Computed values

crystal  symmetry  theory  maximum atomic magnetic moment μ_max [Bohr magnetons]  μ0M [T]  energy of the lowest non-ferromagnetic order relative to the ferromagnetic state [meV per magnetic atom]  observed
Ca3ZnMnO6  R-3c  r²SCAN  2.48  0.00  -9  ordered moment = 2.43 μB (for Mn, neutron powder diffraction)
orthorhombic Li2UF5  Cmmm, #65  r²SCAN+U  2.59  0.00  -9  -